First-principles data

ilmenite-type MgO3Si | B3LYP | theoretical VBM–CBM gap: 8.36 eV; vs measured: MgO3Si (enstatite, Pbca): band gap 8.8 eV (300 K, normal-incidence specular reflectance)
layered perovskite O4RuSr2 in I4/mmm | DFT-PBEsol | cell volume per atom: 13.3 Å3/atom; vs measured: volume 13.64 Å³/atom (diffraction)
L12 FeNi3 in Pm-3m | r2SCAN+rVV10 | unit-cell edge length a: 3.502 angstrom; vs measured: a = 3.552 Å (Cu3Au (L1_2) type, ordered state)
ClF6Na3Sn2 in R-3c | DFT-PBE | theoretical VBM–CBM gap: 3.40 eV; vs measured: band gap 3.88 eV (UV-vis-NIR diffuse reflectance)
BaMnO3 in P63mc | HSE06+D3 | theoretical VBM–CBM gap: 4.01 eV
CeRu4Sb12 in Im-3 | r2SCAN+D4 | cell volume per atom: 23.6 Å3/atom
T′-CuNd2O4, cell and ions relaxed in r2SCAN+U | r2SCAN+U with independent particles and r2SCAN+U's gap | high-frequency dielectric constant: 5.67
BaGa2Ge2O8 in P21/c | PBE+D3 | formation energy from the elements: -2.05 eV/atom
HoMnO3 in P63cm | rev-vdW-DF2 (remark: 4f moments left out) | Mn spin magnetic moment m_s: 3.04 μB; vs measured: ordered moment 3.5 μB (hexagonal YMnO3 type, for Mn, neutron diffraction)
chalcopyrite As2CdSi | B3LYP (remark: of the electrons alone, at long wavelengths) | refraction index: 3.34 | birefringence magnitude: 0.00381
1T-GeI2 | LAK | cell volume per atom: 38.9 Å3/atom; vs measured: GeI2 (P-6m2): volume 32.94 Å³/atom (diffraction)
wurtzite InN in P63mc | BLYP | v_L: 5.30 km/s | transverse sound velocity v_t: 2.91 km/s | T_Debye: 378 K; vs measured: Debye temperature 660 K (298 K)
BaIn2La2Se7 in Pbam | SCAN | formation energy from the elements: -1.66 eV/atom
zincospiroffite (O8Te3Zn2) | revPBE+D3 | static dielectric constant ε_0: 18.9; vs measured: static permittivity 16.2 (monoclinic, ceramic, microwave)
B19 PdTi | revPBE | cell volume per atom: 16.0 Å3/atom; vs measured: PdTi (Pm-3m): volume 16.08 Å³/atom (diffraction)
C14 Laves phase NbFe2 in P63/mmc | DFT-r2SCAN | formation energy from the elements: -0.02 eV/atom; vs measured: formation enthalpy -14.7 kcal/mol, or -0.212 eV/atom (298 K)
tetragonal Pt2Si | DFT-PBEsol | unit-cell edge length c: 5.935 angstrom; vs measured: a = 3.93, c = 5.92 Å (ZrH2 type)
GdRh in Pm-3m | optB88-vdW | cell volume per atom: 20.6 Å3/atom; vs measured: volume 20.27 Å³/atom (diffraction)
Cu3LiS4Ti in P-43m | r2SCAN+rVV10 | theoretical VBM–CBM gap: 1.71 eV; vs measured: band gap 2.23 eV (powder, diffuse reflectance)
tetragonal CsPb2Br5 in I4/mcm | r2SCAN+D4 | theoretical direct band gap: 3.67 eV
pyrochlore O7Ti2Y2 in Fd-3m | HSEsol (remark: the highest of several) | ν_LO(Γ): 762 1/cm
rock-salt RbI in Fm-3m, on the r2SCAN+rVV10 structure | G0W0@HSE06 | theoretical direct band gap: 6.63 eV; vs measured: optical gap 5.7 eV (lowest absorption peak)
Br9Rb3Sb2 in P-3m1, structure relaxed with r2SCAN+rVV10 | G0W0@r2SCAN, plus r2SCAN's shift by spin-orbit coupling | theoretical direct band gap: 3.04 eV; vs measured: optical gap 2.48 eV
portlandite (CaH2O2) | DFT-PBE | cell volume per atom: 11.4 Å3/atom; vs measured: volume 10.96 Å³/atom (diffraction)